Simulation summary

BaAuSeF [P4/nmm]; PET-MAD-S 1.6 (machine-learned potential); lowest optical phonon frequency at Γ (imaginary shown as negative) -57.83 cm-1
AlZn2SbSO5 [P1], on the lattice of ScZn2SbSO5; r2SCAN+D3(BJ) (remark: doubtful); mean clamped-ion dielectric constant 5.210; n_avg (long-wavelength limit, mean over directions) 2.283
As3ScSe6 [R3m, #160]; mBEEF (remark: doubtful: it includes the strain energy of another functional's geometry); formation energy -0.5 eV atom⁻¹
Cu2CdSiSe4 [Pmn21], +2.25% shear strain between [100] and [001]; r2SCAN (remark: without LO-TO splitting); highest phonon wavenumber at q = 0 (without LO–TO splitting) 412 cm-1
PbV5 [Cmmm, #65]; MACE-MPA-0 (machine-learned potential); lowest optical phonon frequency at Γ (imaginary shown as negative) 80.49 cm-1
Mg4MnSe2Te3 [Imm2]; PBEsol (remark: not the ground state); magnetic moment 0.5 μB/atom
L10 FePt; MACE-MPA-0 (machine-learned potential); volume 14 Å³/atom; vs experiment: volume = 13.80 Å³/atom (diffraction)
BrCsO3 [R3m, #160]; PBEsol (remark: without LO-TO splitting); highest phonon wavenumber at q = 0 (without LO–TO splitting) 776 cm-1
HgW8 [I4/mmm, #139], +3.6% uniaxial strain along [001], other dimensions held; PBEsol; density of states within about 0.2 eV of the Fermi energy 0.777 states/eV per atom; energy difference ΔE with respect to the unstrained lattice 27.61 meV/atom; applied uniaxial stress (σ > 0 for tension) 14.71 GPa
Ca3Mg3N4 [C2, #5]; HLE16 (remark: doubtful); harmonic average of the effective mass of holes over crystal directions 1.288 mₑ
KLiB2O4 [I-4]; SOGGA; harmonic average of the effective mass of holes over crystal directions 2.084 mₑ; highest Γ-point phonon frequency of the simulation cell 968.8 cm-1
CHf3N3Ta [Pmmm, #47]; r2SCAN+SOC; density of states within about 0.2 eV of the Fermi energy 0.299 states/eV per atom
Al4AsBi2Sb [P2/m, #10]; PBEsol; volume 23 Å³/atom
AsF8MgO2V [Cm, #8], on the lattice of MgNbVO2F8; PET-OMat-S+D3(BJ) (machine-learned potential) (remark: without LO-TO splitting); highest phonon wavenumber at q = 0 (without LO–TO splitting) 1077 cm-1
Ag2AlPd2 [I4/mmm, #139], +1.5% shear strain between [100] and [001]; WC; density of states within about 0.2 eV of the Fermi energy 0.292 states/eV per atom; energy difference ΔE with respect to the unstrained lattice 0.825 meV/atom; stress in shear 1.192 GPa
TaS2IBr [P-1]; rVV10; modulus of rigidity (Hill average) 13.46 GPa; modulus of elasticity (Hill average) 34.40 GPa; Poisson's ratio from the Hill-averaged bulk and shear moduli 0.278
GdGaAl3 [Fmm2]; HISS; density of states within about 0.4 eV of the Fermi energy 0.392 states/eV per atom; spin polarization around the Fermi energy 1.79 %; maximum atom-resolved spin moment 7.179 μB
NiGaO3 [P63/mmc], +1% biaxial strain in the (11-20) plane; r2SCAN; volume 10 Å³/atom
GeLi2MgTe4 [I-4, #82], +1% biaxial strain in the (001) plane; r2SCAN; out-of-plane strain normal to (001) -1.347 %
MnPb2 [I4/mcm, #140], +3% shear strain between [110] and [001]; r2SCAN; magnetic moment 0.0 μB/atom
Cu3N [Pm-3m], +1.6% biaxial strain in the (110) plane; MS2; energy difference ΔE with respect to the unstrained lattice 3.442 meV/atom; half-trace of the in-plane stress tensor (compression negative) 2.693 GPa
ILi2O6Sc [R-3, #148], at 8 GPa; PBEsol (remark: without LO-TO splitting); highest phonon wavenumber at q = 0 (without LO–TO splitting) 795 cm-1
TaNb2V3Mn6 [Cmmm]; MS2 (remark: doubtful: it includes the strain energy of another functional's geometry); formation energy -0.3 eV atom⁻¹
CGe3Pb2Ta2 [Pmm2, #25]; HSE06 (remark: without LO-TO splitting); highest phonon wavenumber at q = 0 (without LO–TO splitting) 686 cm-1